Calculated properties

Formula	Space group	System	Theory	Remark	Result	lab value
Co4Eu3Si4	Immm, #71	-	PBE+U	-	magnetization M 1.85 μB/atom	-
BiSb3Te6	-	2D form, +1% biaxial strain in its plane	HSE	-	calculated minimum vertical band gap 1.254 eV	-
lonsdaleite (C)	P63/mmc, #194	+2% biaxial strain in the (0001) plane	SCC-DFTB (tight binding)	-	volume 5.9 Å³ per atom	unstrained C (P63/mmc): volume = 5.56 Å³/atom (diffraction)
MoReS4	-	2D form	DFT-LDA	-	E_vac − E_F 4.74 eV	-
AsIn3P2	Pmn21, #31	-	r²SCAN	-	volume 26.6 Å³ per atom	-
Al6NbTi	P4/mmm, #123	-	DFT-LDA	-	calculated bandgap energy 0.00 eV	-
C12Fe5Y8	C2/m, #12	-	GGA-PBE	-	E_f -0.22 eV atom⁻¹	-
Au2Cu	P-3m1, #164	+1.5% biaxial strain in the (0001) plane, other dimensions held	AM05	-	calculated bandgap energy 0.00 eV	-
Ga2N5Sc2Y	I-4m2, #119	-	HSEsol	-	calculated bandgap energy 2.95 eV	-
rock-salt AgCl	-	started as rocksalt	GGA-PBEsol	-	calculated bandgap energy 0.73 eV	band gap = 3.25 eV
GeS	R3m, #160	-1.5% biaxial strain in the (0001) plane	DFT-LDA	-	ε_⊥ (normal to the (0001) plane) 1.644 %	-
Hf2V2CN3	C2/m	+3% biaxial strain in the (100) plane, other dimensions held	MACE-MPA-0 (machine-learned potential)	-	strain energy per atom 29.08 meV per atom; mean in-plane normal stress in the tension-positive convention 13.79 GPa	-
chalcopyrite AgGaS2	-	at 1 GPa	HSE	-	calculated minimum vertical band gap 2.226 eV	AgGaS2 (I-42d) at ambient pressure: band gap = 2.6 eV
C2GeSi5	Pmm2, #25	-0.5% biaxial strain in the (001) plane	GGA-PBE	-	length of lattice vector a 3.471 Å; b 3.474 Å; cell length c 10.02 Å; mass density 3.257 g/cm^3; mean nearest-neighbor separation 2.106 Å; shortest center-to-vertex distance in the Si coordination polyhedron 1.989 Å	-
BaCaO6Ti2	Fm-3m, #225	+2% biaxial strain in the (110) plane	PET-OMAD-S (machine-learned potential)	-	strain energy per atom 10.30 meV per atom; mean in-plane normal stress in the tension-positive convention 6.684 GPa	-
F7HgLiMn2	Imma, #74	-	PBE+U	-	volume 13.9 Å³ per atom	-
Ir3CrO6	Cmmm	-	r²SCAN	-	largest on-site spin moment 3.600 Bohr magnetons	-
PbSi3CGe3	Pmm2	-	DFT-LDA	-	density of electronic states g(E) within roughly 0.2 eV on either side of the Fermi level 0.212 states/eV per atom	-
AlGaN2	P3m1, #156	-1% biaxial strain in the (0001) plane	GGA-PBE	-	calculated bandgap energy 2.48 eV	-
GaIn3P4	P-4m2, #115	-	GGA-PBE	-	volume 25.0 Å³ per atom	-
Fe2Hf	Fd-3m, #227	-	GGA-PBEsol	doubtful	density of electronic states g(E) within roughly 0.2 eV on either side of the Fermi level 0.817 states/eV per atom	-
Mn2Fe3Ni5	P2/m	-3% biaxial strain in the (001) plane	GGA-PBE	-	length of lattice vector a 6.055 Å; b 2.520 Å; cell length c 7.638 Å; mass density 8.453 g/cm^3; mean nearest-neighbor separation 2.485 Å; shortest center-to-vertex distance in the Ni coordination polyhedron 2.476 Å	-
AsNb2Si	P63/mmc, #194	-	DFT-LDA	doubtful: it includes the strain energy of another functional's geometry	E_f -0.50 eV atom⁻¹	-
MoNbSe8W2	P-6m2, #187	-4.5% biaxial strain in the (0001) plane	DFT-LDA	-	density of electronic states g(E) within roughly 0.4 eV on either side of the Fermi level 0.270 states/eV per atom	-